Calculated properties

[r2SCAN+rVV10] Al2SrTe2Se2 (Cccm) (remark: without LO-TO splitting): highest Γ-point phonon frequency = 407 cm-1
[r2SCAN + spin-orbit coupling] Hg4TeS3 (Pmn2_1) (remark: The undoped crystal's own electrons and holes change the coefficient by 10 μV/K or more up to 10¹⁹ per cm³ at 300 K, up to 10²⁰ at 600 K and up to 10²⁰ at 900 K, and the second set's often at heavier doping and lower temperature too. Those values, of which some even have their sign reversed, hang on the gap, and on giving electrons and holes the same relaxation time. r2SCAN usually makes a gap too narrow): intrinsic Seebeck coefficient along the a axis at 300 K = -59 μV K⁻¹, intrinsic Seebeck coefficient along the a axis at 600 K = -56 μV K⁻¹, intrinsic Seebeck coefficient along the a axis at 900 K = -54 μV K⁻¹, thermoelectric power of the undoped crystal parallel to the b axis at 300 K = -85 μV K⁻¹, thermoelectric power of the undoped crystal parallel to the b axis at 600 K = -74 μV K⁻¹, thermoelectric power of the undoped crystal parallel to the b axis at 900 K = -69 μV K⁻¹
[r2SCAN + spin-orbit coupling] ThSe2 (Pnma) (remark: The undoped crystal's own electrons and holes change the coefficient by 10 μV/K or more up to 10¹⁸ per cm³ at 900 K, and the second set's often at heavier doping and lower temperature too. Those values hang on the gap, and on giving electrons and holes the same relaxation time. r2SCAN usually makes a gap too narrow. HSE06 gives these bands a gap of 1.03 eV): intrinsic S at 600 K = 64 μV K⁻¹, intrinsic S at 900 K = 45 μV K⁻¹
[r2SCAN] CaTa4O11 (P6322): average static dielectric constant = 34.0, mean polar optical phonon energy = 80 meV, mean energy of the phonon modes ⟨E_ph⟩ = 47 meV; vs lab value: static permittivity 52.3 (along c, LCR meter)
[r2SCAN] stannite-type GaZn2CuS4: frequency of the strongest IR mode = 283 cm-1, intensity of the strongest infrared line = 754 km/mol, combined IR intensity of all vibrational modes = 2003 km/mol, wavenumber of the highest-lying longitudinal polar phonon = 379 cm-1
[r2SCAN] GaYTeO6 (P-31c): vibrational contribution to the free energy at 50 K = 72 meV atom⁻¹, vibrational contribution to the free energy at 100 K = 71 meV atom⁻¹, vibrational contribution to the free energy at 200 K = 63 meV atom⁻¹, vibrational contribution to the free energy at 298 K = 49 meV atom⁻¹, vibrational contribution to the free energy at 600 K = -31 meV atom⁻¹, vibrational contribution to the free energy at 1000 K = -191 meV atom⁻¹
[r2SCAN] GaCu2LaSr2O7 (Ima2), T/K = 600: upper cut-off frequency enclosing 50% of the integrated spectral thermal conductivity κ(ω) for 100 nm grains = 71 cm-1, upper cut-off frequency enclosing 90% of the integrated spectral thermal conductivity κ(ω) for 100 nm grains = 441 cm-1
[r2SCAN+U and HSE06] cubic Ni3B7O13I boracite: static dielectric constant = 23.5; vs lab value: static permittivity 14 (boracite, along a, 260 K)
[r2SCAN] Cd2Ge2AsP3 (C2), at 300 K: upper cut-off frequency enclosing 50% of the integrated spectral thermal conductivity κ(ω) for 100 nm grains = 53 cm-1, upper cut-off frequency enclosing 90% of the integrated spectral thermal conductivity κ(ω) for 100 nm grains = 134 cm-1
[r2SCAN+U] BaMnCO3F2 (P6_3/m): V/N = 12.9 A^3/atom; vs lab value: volume 12.95 Å³/atom (diffraction)
[r2SCAN] hcp Zn: single-axis rms displacement u_rms (Zn, 298 K) = 0.116 Å
[HSE06 + spin-orbit coupling] X2-Sc2SiO5, mobile electrons: S (600 K, doping 1e+18 cm⁻³) = -735 μV K⁻¹, S (600 K, doping 1e+19 cm⁻³) = -537 μV K⁻¹, S (600 K, doping 1e+20 cm⁻³) = -338 μV K⁻¹, S (600 K, doping 1e+21 cm⁻³) = -141 μV K⁻¹
[r2SCAN + spin-orbit coupling] Te (R-3) (remark: The undoped crystal's own electrons and holes change the coefficient by 10 μV/K or more up to 10¹⁸ per cm³ at 600 K and up to 10²⁰ at 900 K, and the second set's often at heavier doping and lower temperature too. Those values hang on the gap, and on giving electrons and holes the same relaxation time. r2SCAN usually makes a gap too narrow. HSE06 gives these bands a gap of 0.77 eV): intrinsic S at 300 K = -14 μV K⁻¹, intrinsic S at 600 K = 31 μV K⁻¹, intrinsic S at 900 K = 39 μV K⁻¹
[r2SCAN+U] FeBa3SbO7 (I4mm): single-axis rms displacement u_rms (Ba, 298 K) = 0.077 Å, single-axis rms displacement u_rms (Fe, 298 K) = 0.071 Å, single-axis rms displacement u_rms (Sb, 298 K) = 0.055 Å, single-axis rms displacement u_rms (O, 298 K) = 0.090 Å
[r2SCAN] hexagonal ZrO (P-62m) (remark: may be too low, without LO-TO splitting): high-frequency edge of the phonon DOS = 533 cm-1
[r2SCAN+U and HSE06] NiCO4 (P2_1) (remark: signs depend on the cell's orientation): piezo coefficient d14 = -0.2 pC/N, piezo coefficient d16 = -2.5 pC/N, piezo coefficient d21 = -0.6 pC/N, piezo coefficient d22 = 0.5 pC/N, piezo coefficient d23 = -1.0 pC/N, piezo coefficient d25 = 0.3 pC/N